First-principles data

crystal & symmetry & system & measured & method & remark & mean atomic volume [A^3/atom] \\
\hline
NaFeO$_{2}$ & P4$_{1}$2$_{1}$2, no. 92 & relaxed from P212121 & NaFeO2 (Pna21): volume = 13.60 Å³/atom (diffraction) & PET-OMat-S (machine-learned potential) & not the ground state & 14.6 \\